r²SCAN run on MoSi6W2 (C2/m, no. 12), -0.5% biaxial strain in the (010) plane finished: DOS within ~0.2 eV of E_F = 0.069 states/eV per atom, strain energy E_s = 1.195 meV/atom, avg. in-plane stress (+ = tension) = -2.797 GPa
r²SCAN run on GeIn2S2Te2 (R3m), at 1.5 GPa finished: DOS within ~0.2 eV of E_F = 0.543 states/eV per atom
PBEsol run on O4SbV (Cmmm, no. 65) finished: DOS within ~0.2 eV of E_F = 0.520 states/eV per atom, spin polarisation in the vicinity of the Fermi level = 82.24 %
PBEsol run on Na3As-type trirubidium arsenide (P63/mmc, no. 194), +2% biaxial strain in the (0001) plane (remark: doubtful) finished: DOS within ~0.2 eV of E_F = 0.105 states/eV per atom
PBEsol+SOC run on MoAg (Cmmm) finished: DOS within ~0.2 eV of E_F = 0.676 states/eV per atom
PBE run on Ba2O6TaTi (P4/mmm, no. 123), +2% biaxial strain in the (100) plane, other dimensions held finished: DOS within ~0.2 eV of E_F = 0.264 states/eV per atom, strain energy E_s = 11.89 meV/atom, avg. in-plane stress (+ = tension) = 6.832 GPa
PBEsol run on AlGaNP (Pmm2, no. 25), -2% biaxial strain in the (001) plane (remark: doubtful) finished: DOS within ~0.2 eV of E_F = 0.081 states/eV per atom
PBEsol run on O6RuSr2Ta (P4/mmm, no. 123), +1.6% biaxial strain in the (001) plane finished: DOS within ~0.2 eV of E_F = 0.312 states/eV per atom, spin polarisation in the vicinity of the Fermi level = -23.48 %, largest on-site spin moment = 0.737 Bohr magnetons, strain energy E_s = 8.471 meV/atom, avg. in-plane stress (+ = tension) = 6.770 GPa
PBEsol run on Cd2SO (P4/mmm), +1% biaxial strain in the (110) plane finished: DOS within ~0.2 eV of E_F = 0.015 states/eV per atom, strain energy E_s = 1.735 meV/atom, avg. in-plane stress (+ = tension) = 1.658 GPa
PBEsol run on NiSi2 (Fm-3m) finished: DOS within ~0.2 eV of E_F = 0.298 states/eV per atom, Fermi-surface average of v_F = 6.649 10⁵ m/s, ħω_p (directional average) = 5.555 eV, mean ρ_0 × λ over crystal directions = 12.82 10⁻¹⁶ Ω m²; vs experimental value: plasma energy 4.6 eV
PBE run on CNi3Zn (Pm-3m, no. 221) finished: DOS within ~0.2 eV of E_F = 0.840 states/eV per atom
PBE+D3 run on AsIn2N (P3m1, no. 156), +1% biaxial strain in the (0001) plane, other dimensions held finished: DOS within ~0.2 eV of E_F = 0.204 states/eV per atom, strain energy E_s = 2.093 meV/atom, avg. in-plane stress (+ = tension) = 1.441 GPa
PBE run on CoMoSi (F-43m, no. 216) finished: DOS within ~0.2 eV of E_F = 1.548 states/eV per atom, Fermi-surface average of v_F = 1.774 10⁵ m/s, largest on-site spin moment = 0.001 Bohr magnetons, spin polarisation in the vicinity of the Fermi level = 48.75 %
WC run on ordered W0.5Mo0.5Co3 (P-6m2, no. 187) finished: DOS within ~0.2 eV of E_F = 0.890 states/eV per atom, spin polarisation in the vicinity of the Fermi level = -1.78 %, largest on-site spin moment = 0.249 Bohr magnetons
PBE+D3(BJ) run on CdCuSi (Fmmm, no. 69) finished: DOS within ~0.2 eV of E_F = 0.330 states/eV per atom
LDA run on Al2NiRu (Cmmm, no. 65), +3% uniaxial strain along [100] finished: DOS within ~0.2 eV of E_F = 0.257 states/eV per atom
PW91 run on As2Cl2PtZr (P2/m, no. 10), at 6 GPa finished: DOS within ~0.2 eV of E_F = 0.346 states/eV per atom
WC run on BInP2 (P-4m2, no. 115) finished: DOS within ~0.2 eV of E_F = 0.066 states/eV per atom
PBEsol run on Zr3Ti3In2C2 (P-4m2), +0.75% biaxial strain in the (001) plane finished: DOS within ~0.2 eV of E_F = 0.654 states/eV per atom, strain energy E_s = 1.853 meV/atom, avg. in-plane stress (+ = tension) = 2.372 GPa
PBE run on hcp Co (P63/mmc) finished: DOS within ~0.2 eV of E_F = 0.840 states/eV per atom, Fermi-surface average of v_F = 3.488 10⁵ m/s, spin polarisation in the vicinity of the Fermi level = -62.14 %, largest on-site spin moment = 1.649 Bohr magnetons; vs experimental value: ordered moment 1.72 μB (for Co, 0 K, neutron diffraction)
PBEsol run on barium monosilicide (Cmcm, no. 63) finished: DOS within ~0.2 eV of E_F = 0.345 states/eV per atom, Fermi-surface average of v_F = 2.969 10⁵ m/s
PBE run on BaCuO4Sn (I4mm, no. 107), at 8 GPa (remark: doubtful) finished: DOS within ~0.2 eV of E_F = 0.125 states/eV per atom
r²SCAN run on GaP (P63/mmc) finished: DOS within ~0.2 eV of E_F = 0.330 states/eV per atom
LDA run on titanium monosilicide (Cmmm, no. 65) finished: DOS within ~0.2 eV of E_F = 0.520 states/eV per atom